DFT results

Compound; Symmetry; Case; Method; Average volume per atom [Å^3/atom]; experiment
CaAl3SiN5; P2_1; -; r2SCAN; 11; -
TlO(OH); R3m; -; r2SCAN+rVV10; 12; -
Pa; Fm-3m; non-spin-polarized; r2SCAN; 25; Pa (I4/mmm): volume 24.94 Å³/atom (diffraction)
CdZn2F6; P42/mnm; -; r2SCAN; 13; -
Sc3FeC4; Immm; non-spin-polarized; r2SCAN; 11; Sc3FeC4 (Immm): volume 11.16 Å³/atom (293 K, diffraction)
Mg4Ni3Ga2O10; P-1; -; HSE06; 10; -
Sr2MoO5; P1; -; HSE06; 17; -
TlI-type SnS; -; -; r2SCAN+rVV10; 24; SnS (Pnma): volume 24.19 Å³/atom (diffraction)
CsRu2Ir2Ga2As2; P-4m2; -; r2SCAN; 20; -
PdPtGa2Al; P3m1; -; r2SCAN; 16; -
Cu2HgSiS4; Pmn21; -; HSE06; 20; -
SiAsSe; P2/m; -; r2SCAN+rVV10; 25; -
MgHg2ZnSe4; I-42m; -; r2SCAN+rVV10; 26; -
CaAgMg2GaTe5; C222_1; -; r2SCAN+rVV10; 34; -
W3Co2C; P4132; -; r2SCAN; 12; -
InGa14SbO24; P1; -; r2SCANh; 11; -
CaY2HfTe6; C2/m; -; r2SCAN+rVV10; 34; -
Ag15Mg8GaSi8Se32; P-4; -; HSEsol; 25; -
CaY4AgAlBi; Fmmm; -; r2SCAN; 28; -
CsAlTeS; Cc; -; r2SCAN+rVV10; 36; -
3C-SiC; F-43m; -; r2SCAN; 10; volume 10.35 Å³/atom (diffraction)
Mn(SeO3)(SeO4); P-3; -; r2SCAN+U+rVV10; 13; -
Gd(OH)Se; P2_1/m; -; r2SCAN; 17; -
MgBe3Te4; Pmn21; -; r2SCAN; 25; -